First-principles data

wurtzite BeO in P6$_3$mc, no. 186, -0.75% uniaxial deformation along [0001] / B3PW91 / calculated direct band gap 9.869 eV [measured: unstrained BeO (P63mc): band gap 10.6 eV]
BeZn$_4$SeTe$_4$ in Imm2, no. 44, -0.75% equibiaxial strain in (001) / DD-r2SCANH+SOC / calculated direct band gap 2.463 eV
CsYO$_2$ in R$\bar{3}$m, no. 166 / vdW-DF2 / calculated direct band gap 2.843 eV
YO$_2$ in Immm, no. 71, in the unit cell of LaO$_2$ / DFT-LDA / calculated direct band gap 2.900 eV
ordered Mg$_{0.5}$Cd$_{0.5}$O in R$\bar{3}$m, no. 166 / DD-RSH-CAM / calculated direct band gap 4.663 eV
Zn$_2$PbSeS$_3$ in Cm, no. 8, in the unit cell of Zn$_2$SnSeS$_3$ / r2SCAN+SOC / calculated direct band gap 0.748 eV
CsHS in P2$_1$/m, no. 11, in the unit cell of CsHSe / DFT-LDA / calculated direct band gap 2.620 eV
Pb$_6$CdSe$_7$ in I4/mmm, no. 139, -1% equibiaxial strain in (110) / ωB97X (remark: doubtful: the k-mesh, or the interpolation on it, may be too coarse) / calculated direct band gap 7.539 eV
ceria (CeO$_2$) in Fm$\bar{3}$m, no. 225, +1.6% uniaxial deformation along [110] / HSE06 hybrid DFT / calculated direct band gap 3.618 eV [measured: unstrained CeO2 (fluorite, Fm-3m): smallest direct gap 3.37 eV (powder, diffuse reflectance)]
ordered Mg$_{0.5}$Cd$_{0.5}$Se in P$\bar{4}$m2, no. 115, +1.5% equibiaxial strain in (100) / WC / calculated direct band gap 1.112 eV
Cd$_4$Zn$_3$S$_6$Se in R3m, no. 160, +1% equibiaxial strain in (0001) / HSE06 hybrid DFT / calculated direct band gap 1.741 eV / strain energy 1.585 meV per atom / average of the two in-plane principal stresses (tension taken as positive) 1.069 GPa
ZrGeO$_4$ in I4$_1$/a, no. 88, -1.6% equibiaxial strain in (100) / DD-RSH-CAM / calculated direct band gap 7.441 eV
SnPbBe$_2$SeTe$_3$ in Pm, no. 6 / r2SCAN meta-GGA / calculated direct band gap 1.192 eV
CdCN$_2$ in R$\bar{3}$m, no. 166 / r2SCAN+rVV10 / calculated direct band gap 2.671 eV
MgSb$_2$ in Pna2$_1$, no. 33 / HISS+SOC / calculated direct band gap 1.847 eV
Ga$_3$BP$_4$ in P$\bar{4}$m2, no. 115 / GGA-PBEsol / calculated direct band gap 0.539 eV
NaICl2 in P63/mmc / WC / calculated direct band gap 1.200 eV
ordered Mg$_{0.75}$Zn$_{0.25}$O in P4/nmm, no. 129, (001)-plane biaxial strain: -2.25%, cell clamped out of plane / optB88-vdW / calculated direct band gap 4.010 eV
rutile GeO$_2$ in P4$_2$/mnm, no. 136, +5.4% shear, axes [001] and [100] / AM05 / calculated direct band gap 0.916 eV [measured: unstrained GeO2 (rutile, P42/mnm): optical gap 5.35 eV (direct-allowed transition)]
Ga$_2$AlB$_2$Sb$_5$ in R3m, no. 160 / HISS / calculated direct band gap 0.469 eV / directionally averaged hole effective mass (harmonic mean) 0.168 mₑ
zinc-blende AlP in F$\bar{4}$3m, no. 216, -1.5% equibiaxial strain in (111) / GGA-PBEsol / calculated direct band gap 3.196 eV [measured: unstrained AlP (zincblende, F-43m): smallest direct gap 3.62 eV (298 K)]
ordered TiPtSn$_{0.75}$Si$_{0.25}$ in Amm2, no. 38 / HSE06 hybrid DFT / calculated direct band gap 1.306 eV
YScIn$_2$N$_4$ in P$\bar{4}$2m, no. 111 / GGA-PBEsol / calculated direct band gap 1.261 eV
ordered In$_{0.2}$Ga$_{0.2}$Al$_{0.6}$Sb in Imm2, no. 44 / HSE06 hybrid DFT / calculated direct band gap 1.292 eV / directionally averaged hole effective mass (harmonic mean) 0.164 mₑ / Voigt–Reuss–Hill shear modulus 31.01 GPa / E$_{VRH}$ 77.87 GPa / Poisson's ratio from the Hill-averaged bulk and shear moduli 0.256 / calculated Vickers hardness (empirical relation) 4.682 GPa